PBEsol predicts that Co6Ge3Pt2Si (P3m1) has a density of states within about 0.4 eV of the Fermi level of 0.952 states/eV per atom, a spin polarisation near the Fermi level of -15.77 % and a largest spin moment on one atom of 0.462 μB.

PBEsol predicts that Hg2Mg5S4Se3 (R3m) has a volume of 24.9 Å³/atom.

PBEsol gives Rb2HCl (P4/mmm) a lowest optical phonon at the zone centre (negative if imaginary) of 37.37 cm⁻¹, a mean electronic relative permittivity of 2.611, a long-wavelength refractive index (mean over directions) of 1.616 and a birefringence (extraordinary less ordinary index) of -0.004.

HISS predicts that Fe2ZnGa (I4/mmm) has a net moment of 0.00 μB/atom.

PBEsol gives BaAg2IrF8 (P2/m) (+1.5% biaxial strain in the (100) plane) a density of states within about 0.4 eV of the Fermi level of 0.453 states/eV per atom, a spin polarisation near the Fermi level of -44.06 %, a largest spin moment on one atom of 0.430 μB, an energy relative to the unstrained cell of 1.675 meV/atom and a mean in-plane stress, positive in tension of 1.225 GPa.

r2SCAN predicts that CuPtSr2 (P6_3/mmc) (+3% (0001) biaxial strain) has a lattice constant a of 4.494 Å, a lattice constant c of 15.38 Å, a density of 5.355 g/cm³, a mean distance to the nearest neighbour of 2.897 Å, a shortest distance from Pt to its first shell of neighbours of 2.595 Å and a longest distance from Pt to its first shell of neighbours of 2.595 Å.

PET-OMAD-S (machine-learned potential) predicts that Sb2SiTe4 (R3m) (ordered, space group R3m, 30% unlike pairs) (remark: doubtful: it includes the strain energy of another functional's geometry) has an energy relative to the R-3m order with 40% unlike pairs of -1.033 meV/atom.

PET-OMat-S (machine-learned potential) gives Ge2La2N2PdPt (P-4m2) an elastic constant C44 of 65.01 GPa and a Poisson's ratio (Hill average) of 0.346.

PET-OMat-S+D3(BJ) (machine-learned potential) gives Se (R-3) (at 1.5 GPa) a volume of 24.3 Å³/atom. As measured, Se (R-3) at ambient pressure has a volume of 27.51 Å³/atom (diffraction).

HSE06 gives In3N7Sc4 (I4/mmm) (ordered, space group I4/mmm, 57% unlike pairs) a computed band gap of 1.43 eV.

HSE06+D3 predicts that ZrS2 (zirconium disulfide) (P6_3mc) ((0001)-plane biaxial strain: +1%, cell clamped out of plane) (remark: doubtful: differences from other cells or methods may come from unequal k-meshes, smearings or other settings) has a mean electron mass of 0.77 m_e.

RPA@r2SCAN gives ReV (R-3m) an energy of formation of 0.05 eV/atom.

PBEsol predicts that Mg2As2O7 (magnesium pyroarsenate) (C2/m) (in the unit cell of Mg2Ta2O7) has a median energy of the optical transitions of 8.794 eV.

Stillinger-Weber (force field) gives ZnS (zinc sulfide) (P3m1) (-2.4% (11-20) biaxial strain) an energy relative to the unstrained cell of 8.265 meV/atom and a mean in-plane stress, positive in tension of -3.109 GPa.

PBEsol+DMFT predicts that B2CoMn (Pmc2_1) (under 6 GPa pressure) has a largest lasting moment of a d shell in the paramagnet of 0.994 μB, a largest instantaneous moment of a d shell of 2.123 μB and a mass enhancement of the quasiparticles of 1.924.

r2SCAN gives Mg4Pb (P-3m1) a lowest optical phonon at the zone centre (negative if imaginary) of 43.46 cm⁻¹.